Computed values

compound, theory, result, measured
1T-PtS2, BEEF-vdW, lattice parameter a 3.584 angstrom; c lattice constant 5.862 angstrom, "a = 3.54, c = 5.02 Å (CdI2 type (C6))"
A15 Mo3Ga, r2SCAN+D4, lattice parameter a 4.927 angstrom, "a = 4.938 Å (2 K, diffraction)"